Within PET-OMat-S (machine-learned potential), Re(Ni) in trigonal In3Ni2 (space group P-3m1, trigonal) (1 in 12) is found to have a substitution energy E_sub of 2.21 eV. Neutral V(F) (3-fold site) in tetragonal Cs2F5OSb (space group I4mm, tetragonal) (36-atom cell) was studied in GGA-PBEsol, where its net μ_spin per cell equals 1 μB and its largest local magnetic moment (spin contribution) equals 0.291 μB. A (10-10)-oriented surface of hexagonal Au3Cu2Zr3 (space group P-62m, hexagonal) (5.9 Å film) was studied in r2SCAN meta-GGA, where its surface formation energy equals 2.05 J m⁻². Within PET-MAD-S 1.6 (machine-learned potential), neutral V(Pt) in cubic AlHfLiPt (space group F-43m, cubic) (32-atom cell, from the pure elements) is found to have an E_f of 4.75 eV. Within GGA-PBEsol, TiCo2Al2 (space group I4mm) is found to have a cell volume per atom of 12.5 Å3/atom. monoclinic Au2In3P5 (space group C2/m, monoclinic) was studied in MACE-MPA-0 (machine-learned potential), where its bulk modulus B equals 73 GPa. A neutral Ge vacancy (site 4 of 7) in Ge7Si (space group Pm) (32-atom cell, Si-rich) was studied in PET-OMat-S (machine-learned potential), where its E_f equals 2.56 eV. Nb substituting for Ta in TaCu2 (space group P6/mmm) (1 in 12) was studied in GGA-PBEsol, where its DOS near EF (about ±0.4 eV) equals 0.328 states/eV per atom. Within GGA-PBEsol, trigonal ordered InP0.75As0.25 (space group P3m1, trigonal) (remark: doubtful: the gap is so narrow that the bands may be inverted) is found to have an electron effective mass m* of 0.03 m_0. A (100)-oriented surface of tetragonal I2Na4O (space group I4/mmm, tetragonal) (4.6 Å film) was studied in r2SCAN+D4, where its surface formation energy equals 0.32 J m⁻². Within r2SCAN meta-GGA, rhombohedral Ga4NiPd3 (space group R3, rhombohedral) is found to have an E_f of -0.57 eV atom⁻¹. Within GGA-PBEsol, neutral Ga(Al) (site 4 of 4) in orthorhombic Al5Ga2InN8 (space group Pmm2, orthorhombic) (32-atom cell, from the pure elements) is found to have an E_f of 2.37 eV. Ga substituting for Sn (site 2 of 4) in Sn4GeSi7 (space group P1) (1 in 12) was studied in GGA-PBEsol, where its substitution energy E_sub equals -0.33 eV. Within AM05, neutral Ge(V) (site 1 of 4) in orthorhombic GeV6W (space group Amm2, orthorhombic) (32-atom cell, from the pure elements) (remark: doubtful: it includes the strain energy of another functional's geometry) is found to have an E_f of -1.13 eV. Within r2SCAN+rVV10, a (010)-oriented surface of orthorhombic CrRh2 (space group Cmcm, orthorhombic) (13.7 Å film) (remark: doubtful: it includes the strain energy of another functional's geometry) is found to have a surface formation energy of 3.36 J m⁻². A (11-20)-oriented surface of rhombohedral AlCCr2 (space group R-3m, rhombohedral) (8.4 Å film) was studied in HSE12s, where its calculated bandgap energy equals 0.00 eV. As measured, bulk AlCCr2 (P63/mmc) has a band gap of 0 eV (a metal, no gap). cubic Ba2MgO6Se (space group Fm-3m, cubic) was studied in SOGGA, where its calculated bandgap energy equals 1.10 eV. Within r2SCAN meta-GGA, a (110)-oriented surface of monoclinic Pb4Se5Sn (space group C2/m, monoclinic) (8.1 Å film) is found to have a surface formation energy of 0.36 J m⁻². A (100)-oriented surface of tetragonal GaTiZnZr (space group I-4m2, tetragonal) (8.3 Å film) was studied in HISS+SOC, where its workfunction equals 4.06 eV. Neutral V(Hf) in cubic HfIr2Mn (space group Fm-3m, cubic) (32-atom cell, from the pure elements) was studied in r2SCAN meta-GGA, where its E_f equals 5.10 eV. Within r2SCAN-L, neutral V(Li) (site 2 of 3) in monoclinic CuLi5O4 (space group C2/m, monoclinic) (40-atom cell) is found to have a calculated largest spacing between adjacent energy levels near the Fermi level of 1.074 eV. Co(Pt) (next to 4 Pt and 8 Ti) in orthorhombic Pt3Ti5 (space group Cmmm, orthorhombic) (1 in 12) was studied in HSE06 hybrid DFT, where its substitution energy E_sub equals 2.07 eV. rhombohedral NiSbSn (space group R-3m, rhombohedral) was studied in LDA (VWN), where its DOS near EF (about ±0.4 eV) equals 0.513 states/eV per atom. A freestanding sheet of trigonal CoF2O6S2 (space group P-3, trigonal) (2 layers) was studied in HISS, where its calculated bandgap energy equals 6.48 eV.